Computed values

Task: estimate the Stillinger-Weber (force field) result for CdSe₃Te₂Zn₄ (R3m).
Answer: G_Hill 27.53 GPa, modulus of elasticity (Hill average) 72.61 GPa, stiffness matrix element C11 119.0 GPa, stiffness matrix element C12 54.52 GPa, stiffness matrix element C13 41.46 GPa and stiffness matrix element C33 95.46 GPa

Q: What does HSE06+D3(BJ) give for Br₂H₂Pt (Cmmm)?
A: The G_Hill is 13.99 GPa, the modulus of elasticity (Hill average) is 35.63 GPa and the polycrystalline Poisson's ratio ν (Hill average) is 0.273.

Task: estimate the r2SCAN result for chalcopyrite magnesium germanium diarsenide.
Answer: G_Hill 29.46 GPa, modulus of elasticity (Hill average) 75.98 GPa, stiffness matrix element C11 92.61 GPa, stiffness matrix element C12 44.28 GPa, stiffness matrix element C13 48.78 GPa and stiffness matrix element C33 74.71 GPa

Task: estimate the SevenNet-l3i5+D3(BJ) (machine-learned potential) result for calcium scandium oxide (CaSc₂O₄) (Fd3̄m).
Answer: G_Hill 43.74 GPa, modulus of elasticity (Hill average) 118.0 GPa, stiffness matrix element C11 157.5 GPa, stiffness matrix element C12 115.5 GPa, stiffness matrix element C44 71.08 GPa and polycrystalline Poisson's ratio ν (Hill average) 0.348

Q: What does PET-OMat-S (machine-learned potential) give for InPt₂Zn (Pmm2)?
A: The G_Hill is 31.25 GPa, the modulus of elasticity (Hill average) is 87.70 GPa, the polycrystalline Poisson's ratio ν (Hill average) is 0.403, the aggregate compressional wave velocity VP is 3.666 km s⁻¹, the polycrystalline shear wave velocity is 1.477 km s⁻¹ and the θD from elastic constants is 195.5 K.

Task: estimate the PET-OMAD-S (machine-learned potential) result for CdMgSe₃Zn (R3m).
Answer: G_Hill 16.72 GPa, modulus of elasticity (Hill average) 45.30 GPa, stiffness matrix element C11 74.30 GPa, stiffness matrix element C12 41.66 GPa, stiffness matrix element C13 36.11 GPa and stiffness matrix element C33 91.22 GPa

Q: What does MACE-MPA-0 (machine-learned potential) give for Cd3BiClI2 (Pm) (remark: doubtful: it relaxed to a cell whose proportions differ from the given one's by over 8%)?
A: The G_Hill is 4.27 GPa, the modulus of elasticity (Hill average) is 11.55 GPa, the polycrystalline Poisson's ratio ν (Hill average) is 0.353, the aggregate compressional wave velocity VP is 1.989 km s⁻¹, the polycrystalline shear wave velocity is 0.949 km s⁻¹ and the θD from elastic constants is 91.56 K.

Task: estimate the PBEsol result for ordered Ga₂Se₂.₅S₀.₅ (Cm).
Answer: G_Hill 13.96 GPa, modulus of elasticity (Hill average) 34.59 GPa, highest zone-center phonon frequency of the computed cell 336.8 cm⁻¹, ΔE_mix vs. Cm Ga₂S₃ and Cm Ga₂Se₃ 5.097 meV atom⁻¹, polycrystalline Poisson's ratio ν (Hill average) 0.239 and aggregate compressional wave velocity VP 3.025 km s⁻¹

Task: estimate the PET-OMAD-S (machine-learned potential) result for YGa3 (Pm-3m).
Answer: G_Hill 50.13 GPa, modulus of elasticity (Hill average) 123.4 GPa, stiffness matrix element C11 139.7 GPa, stiffness matrix element C12 44.76 GPa, stiffness matrix element C44 52.00 GPa and polycrystalline Poisson's ratio ν (Hill average) 0.231

Task: estimate the PET-MAD-S 1.6 (machine-learned potential) result for NWZr (Imma).
Answer: G_Hill 86.84 GPa, modulus of elasticity (Hill average) 230.2 GPa, polycrystalline Poisson's ratio ν (Hill average) 0.325, aggregate compressional wave velocity VP 5.325 km s⁻¹, polycrystalline shear wave velocity 2.709 km s⁻¹ and θD from elastic constants 379.4 K

Task: estimate the MACE-MPA-0 (machine-learned potential) result for AgAu2Cu9 (P-3m1).
Answer: G_Hill 45.39 GPa, modulus of elasticity (Hill average) 121.9 GPa, stiffness matrix element C11 205.9 GPa, stiffness matrix element C12 98.38 GPa, stiffness matrix element C13 83.56 GPa and stiffness matrix element C33 218.9 GPa

Task: estimate the PET-OMat-S (machine-learned potential) result for IrScSi₃ (I4mm).
Answer: G_Hill 32.67 GPa, modulus of elasticity (Hill average) 90.33 GPa, stiffness matrix element C11 143.2 GPa, stiffness matrix element C12 118.3 GPa, stiffness matrix element C13 102.7 GPa and stiffness matrix element C33 241.3 GPa

Task: estimate the PET-OMAD-S (machine-learned potential) result for TiPtSi (P63mc).
Answer: G_Hill 63.52 GPa, modulus of elasticity (Hill average) 169.2 GPa, relative energy vs. the Pnma polymorph 105.3 meV atom⁻¹, polycrystalline Poisson's ratio ν (Hill average) 0.332, aggregate compressional wave velocity VP 5.038 km s⁻¹ and polycrystalline shear wave velocity 2.525 km s⁻¹

Task: estimate the PET-MAD-S 1.6 (machine-learned potential) result for PtRhTa (P6₃/mmc).
Answer: G_Hill 75.42 GPa, modulus of elasticity (Hill average) 205.2 GPa, stiffness matrix element C11 394.4 GPa, stiffness matrix element C12 211.7 GPa, stiffness matrix element C13 140.6 GPa and stiffness matrix element C33 425.6 GPa

Q: What does r2SCAN give for SnGe4Se2Te3 (Cm)?
A: The G_Hill is 20.51 GPa, the modulus of elasticity (Hill average) is 50.38 GPa, the polycrystalline Poisson's ratio ν (Hill average) is 0.228, the aggregate compressional wave velocity VP is 3.180 km s⁻¹ and the polycrystalline shear wave velocity is 1.887 km s⁻¹.

Q: What does PET-OMAD-S (machine-learned potential) give for HfTe₄ (P4/mcc)?
A: The G_Hill is 23.97 GPa, the modulus of elasticity (Hill average) is 58.03 GPa, the stiffness matrix element C11 is 82.97 GPa, the stiffness matrix element C12 is 13.39 GPa, the stiffness matrix element C13 is 6.57 GPa and the stiffness matrix element C33 is 81.84 GPa.

Task: estimate the PET-MAD-S 1.6 (machine-learned potential) result for AsCd₂ClI₂Mg (Pm).
Answer: G_Hill 7.44 GPa, modulus of elasticity (Hill average) 19.96 GPa, polycrystalline Poisson's ratio ν (Hill average) 0.341, aggregate compressional wave velocity VP 2.708 km s⁻¹, polycrystalline shear wave velocity 1.330 km s⁻¹ and θD from elastic constants 136.5 K

Task: estimate the PET-OMAD-S (machine-learned potential) result for Li2ZnGeS2Se2 (C2).
Answer: G_Hill 18.40 GPa, modulus of elasticity (Hill average) 48.33 GPa, polycrystalline Poisson's ratio ν (Hill average) 0.314, aggregate compressional wave velocity VP 4.269 km s⁻¹, polycrystalline shear wave velocity 2.225 km s⁻¹ and θD from elastic constants 269.1 K

Task: estimate the MACE-MPA-0 (machine-learned potential) result for HfMoSi₄W₂ (Pm).
Answer: G_Hill 78.04 GPa, modulus of elasticity (Hill average) 207.6 GPa, polycrystalline Poisson's ratio ν (Hill average) 0.330, aggregate compressional wave velocity VP 5.415 km s⁻¹, polycrystalline shear wave velocity 2.727 km s⁻¹ and θD from elastic constants 369.8 K

Task: estimate the PBEsol result for zinc-blende GaN (F-43m) (at 3 GPa).
Answer: G_Hill 107.4 GPa, modulus of elasticity (Hill average) 273.5 GPa, stiffness matrix element C11 283.0 GPa, stiffness matrix element C12 160.4 GPa and stiffness matrix element C44 156.2 GPa
In experiments on GaN (F-43m), the Young's modulus is 293 GPa (film, Berkovich nanoindentation), the C12 is 149 GPa (film, 515 nm, 295 K, surface Brillouin scattering) and the C44 is 157.7 GPa (film, 515 nm, 295 K, surface Brillouin scattering). In experiments on GaN (F-43m) at ambient pressure, the C11 is 285 GPa (4.7 K, picosecond acoustics). In experiments on GaN (P63mc) at ambient pressure, the shear modulus is 123 GPa (isotropic average of measured elastic constants).

Task: estimate the SevenNet-0 (machine-learned potential) result for ZrTi3N2S2 (P3m1).
Answer: G_Hill 84.04 GPa, modulus of elasticity (Hill average) 217.8 GPa, stiffness matrix element C11 251.9 GPa, stiffness matrix element C12 106.3 GPa, stiffness matrix element C13 149.3 GPa and stiffness matrix element C33 317.3 GPa

Q: What does PBEsol give for SnPb3Te4 (Pm-3m)?
A: The G_Hill is 28.00 GPa, the modulus of elasticity (Hill average) is 69.79 GPa, the highest zone-center phonon frequency of the computed cell is 85.96 cm⁻¹, the ΔE_mix vs. Fm3̄m PbTe and Fm3̄m SnTe is 5.096 meV atom⁻¹, the polycrystalline Poisson's ratio ν (Hill average) is 0.246 and the aggregate compressional wave velocity VP is 3.243 km s⁻¹.

Task: estimate the PBEsol result for AlBa₂BiO₆ (Fm3̄m).
Answer: G_Hill 90.92 GPa, modulus of elasticity (Hill average) 224.6 GPa, polycrystalline Poisson's ratio ν (Hill average) 0.235, aggregate compressional wave velocity VP 5.892 km s⁻¹, polycrystalline shear wave velocity 3.466 km s⁻¹ and θD from elastic constants 482.6 K

Task: estimate the PET-OMat-S (machine-learned potential) result for Hf2V2CN2 (Imm2).
Answer: G_Hill 119.5 GPa, modulus of elasticity (Hill average) 302.3 GPa, polycrystalline Poisson's ratio ν (Hill average) 0.265, aggregate compressional wave velocity VP 6.111 km s⁻¹, polycrystalline shear wave velocity 3.453 km s⁻¹ and θD from elastic constants 502.1 K